CHN5O2 (P21): theory against experiment

Volume
- expt.: 11.18 Å³/atom (123 K, diffraction)
- calculated, r2SCAN+rVV10: 10.64 Å³/atom